| Formula | Space group | Case | Method | Remark | Result | measured |
|---|---|---|---|---|---|---|
| K₂CuAs | Cmcm | - | optB88-vdW | - | CBM effective mass 0.32 mₑ | - |
| KMo3S3 | P63/m | - | PBEsol | - | cell volume per atom 20.7 A^3/atom | - |
| Mn3SnO | P-4m2 | - | PBE | - | ρ 6.819 g/cc; mean NN distance 2.230 Å; unit-cell edge length a 4.036 Å; c-axis length 4.479 Å; average distance from the O site to its 6 nearest neighbors 2.093 Å | - |
| TiWCo4 | Pmma | - | PET-OMat-S (machine-learned potential) | - | Voigt–Reuss–Hill shear modulus 116.2 GPa; Young's modulus (Voigt–Reuss–Hill average) 294.4 GPa; Voigt-Reuss-Hill Poisson ratio ν_VRH 0.268; polycrystalline longitudinal sound velocity 5.850 km s⁻¹; aggregate shear-wave velocity V_S 3.296 km s⁻¹; Debye temperature derived from elastic moduli 475.5 K | - |
| CoHf₂O₅ | Cmcm | - | PBE+U | - | enthalpy of formation -3.32 eV atom⁻¹ | - |
| Ti4S7Te | Pm | +2% biaxial strain in the (001) plane, other dimensions held | PBE+D3(BJ) | - | E_strain 7.443 meV atom⁻¹; mean in-plane normal stress in the tension-positive convention 3.229 GPa | - |
| TiVO4 | P21/c | -1.5% biaxial strain in the (001) plane, other dimensions held | PBEsol | - | net spin moment 0.17 μB per atom | - |
| NaAg₂Br₂I | P3m1 | (112̄0) biaxial strain, ε = +1% | SevenNet-0 (machine-learned potential) | - | cell volume per atom 28.6 A^3/atom | - |
| bcc elemental iron | - | - | r2SCAN | - | net spin moment 2.65 μB per atom | saturation moment per atom 2.22 μB (ground state) |
| In₄GaP₃Sb₂ | R3m | - | PET-MAD-S 1.6 (machine-learned potential) | - | cell volume per atom 28.1 A^3/atom | - |
| MoReS₄ | - | sheet, uniaxial strain of +1% parallel to the shortest primitive vector | PBEsol | without LO-TO splitting | highest-frequency Γ mode without LO–TO splitting 412 cm⁻¹ | - |
| CsLaTi₂S₆ | P6̄m2 | - | SevenNet-l3i5 (machine-learned potential) | - | cell volume per atom 22.8 A^3/atom | - |
| ordered GaP₀.₅As₀.₅ | P3m1 | ordered P3m1 structure with 17% unlike-atom pairs | PBE0@PBE | - | calculated VBM–CBM gap 2.56 eV | GaP0.5As0.5 (alloy, F-43m): band gap 2.05 eV |
| thallium bismuth disulfide (TlBiS₂) | R3̄m | (0001) biaxial strain, ε = +1.5% | PBE | - | unit-cell edge length a 4.219 Å; c-axis length 22.00 Å; ρ 7.014 g/cc; mean NN distance 2.970 Å; distance from thallium to the closest atom in its first coordination shell 3.234 Å; maximum distance from Tl to its first-shell neighbors 3.234 Å | unstrained TlBiS2 (R-3m): a = 4.104, c = 21.93 Å (X-ray diffraction) |
| tetragonal LaOBiS₂ | - | +0.75% axial strain in the [110] direction | r²SCAN+rVV10 | - | cell volume per atom 22.8 A^3/atom | - |
| ordered Mg₀.₂₅Cd₀.₇₅Te | P3m1 | +3% axial strain in the [112̄0] direction | PBE | - | unit-cell edge length a 4.635 Å; c-axis length 15.10 Å; ρ 5.048 g/cc; mean NN distance 2.841 Å; distance from cadmium to the closest atom in its first coordination shell 2.850 Å; maximum distance from Cd to its first-shell neighbors 2.874 Å | - |